Simulation summary

Calculations on a (0001)-oriented surface of Ir3Al4 in R-3m, No. 166 (thickness t = 6.7 Å) with r2SCAN+rVV10+SOC yield an electronic DOS in a window of about ±0.2 eV centered on the Fermi energy of 0.403 states/eV per atom. Calculations on Li5Cu in Amm2, No. 38 with DFT (PBEsol) yield a formation energy from the elements of 0.0 eV per atom. Calculations on a Mg substitutional on Ni (MgNi) in Ni3Sn-type Ni3In (1 out of 18) with DFT (PBEsol) yield a lattice parameter a of 5.305 Å, a c-axis lattice parameter of 4.200 Å, a mean dopant-site bond length (CN = 12) of 2.657 Å and a relative change in mean atomic volume of 1.971 %. Calculations on a neutral Mn vacancy (site 2 of 2) in Mn in P63/mmc (36-atom cell) with DFT (r2SCAN) yield a mean outward displacement of first-shell atoms from the defect site of -0.038 Å and a maximum atomic displacement in the host lattice of 0.088 Å. Calculations on Co6Al5Ga3 in Pm with DFT (LDA) yield an electronic DOS in a window of about ±0.4 eV centered on the Fermi energy of 0.716 states/eV per atom. With BEEF-vdW, we obtain for a S substitutional on N (SN) in LaIr2B2N in I4/mmm, No. 139 (1 out of 5) an electronic DOS in a window of about ±0.4 eV centered on the Fermi energy of 0.180 states/eV per atom. Calculations on a neutral Cd-on-Zn antisite (site 3 of 3) in Cd5Zn3Se8 in P3m1 (48-atom cell, from the pure elements) with MACE-MPA-0 (machine-learned potential) yield a formation energy of 0.0 eV. Calculations on BiSbSi2O7 in C2, No. 5 with DD-r2SCANH yield a calculated Eg of 4.1 eV. With DFT (r2SCAN), we obtain for CaCu2As2 in P-3m1, No. 164 a lattice parameter a of 4.042 Å and a c-axis lattice parameter of 6.753 Å. With hybrid DFT (HSE06), we obtain for the (001) surface of θ-CuGa2 in P4/mmm (11.5 Å film) (remark: doubtful) a work function φ of 4.7 eV. Calculations on Cr3Si-type Mo3Sn with MGGAC yield an electronic DOS in a window of about ±0.4 eV centered on the Fermi energy of 0.549 states/eV per atom. With r2SCAN+rVV10, we obtain for Y2PdAg in Fm-3m a formation energy from the elements of -0.6 eV per atom. Calculations on a Se substitutional on O (SeO) (3-fold site) in BaSi4O9 in P-6c2, No. 188 (1 out of 18) with SevenNet-l3i5 (machine-learned potential) yield an energy of substitution of 4.7 eV. Calculations on the (10-11) surface of AlB2-type TiB2 in P6/mmm (10.1 Å film) with hybrid DFT (HSE06) yield an electronic DOS in a window of about ±0.2 eV centered on the Fermi energy of 0.222 states/eV per atom. Calculations on a (11-20)-oriented surface of CaBSi in P-6m2, No. 187 (thickness t = 8.8 Å) with hybrid DFT (HSE06) (remark: doubtful) yield a work function φ of 3.5 eV. Calculations on Fe substituting for Ru in Ru2AlSi in P4/mmm (1 in 16) with rMS-RPBEl (remark: doubtful: it includes the strain energy of another functional's geometry) yield an energy of substitution of 0.8 eV. With r2SCAN+D3(BJ), we obtain for neutral Te on the S site (TeS) (site 2 of 2) in Mo3S3SeTe2 in Cm, No. 8 (supercell size: 36 atoms) a mean outward displacement of first-shell atoms from the defect site of 0.034 Å and a maximum atomic displacement in the host lattice of 0.098 Å. With DFT (PBEsol), we obtain for AlSb (aluminum antimonide) in P63/mmc, No. 194 an electronic DOS in a window of about ±0.4 eV centered on the Fermi energy of 0.392 states/eV per atom, a Voigt–Reuss–Hill shear modulus of 21.21 GPa, a VRH Young's modulus of 57.56 GPa, an elastic modulus C11 of 92.09 GPa, an elastic modulus C12 of 54.01 GPa and an elastic modulus C13 of 52.25 GPa. When AlSb (F-43m) is measured, the shear modulus is 31.9 GPa and the Young's modulus is 83 GPa (polycrystal, 298 K). With DFT (r2SCAN), we obtain for Cu substituting for Ni (next to 3 Sb) in La2Ni2SbP in P-6m2 (1 in 8) an electronic DOS in a window of about ±0.4 eV centered on the Fermi energy of 0.559 states/eV per atom. Calculations on a (11-20)-oriented surface of RbBrF2 in R-3m, No. 166 (thickness t = 6.8 Å) with GW (G₀W₀@PBE) (remark: doubtful) yield a calculated Eg^dir of 7.851 eV. Calculations on a (100)-oriented surface of Fe4Pt4Ni in I4/mmm, No. 139 (thickness t = 8.1 Å) with DFT (r2SCAN) yield a magnetic moment per atom of 1.7 μB per atom. With DFT (r2SCAN), we obtain for a neutral Mo-on-Ti antisite (10-fold site) in Ti3WMo2B4 in Amm2 (30-atom cell) a mean outward displacement of first-shell atoms from the defect site of 0.001 Å and a maximum atomic displacement in the host lattice of 0.025 Å. Calculations on BaRhCu2 in R3m, No. 160 with PET-OMat-S (machine-learned potential) (remark: without LO-TO splitting) yield a highest-frequency Γ mode without LO–TO splitting of 224 1/cm. Calculations on a (0001)-oriented surface of La2Se3 (lanthanum(III) selenide) in R-3c, No. 167 (thickness t = 9.8 Å) with DFT (PBEsol) yield an EA of 4.5 eV.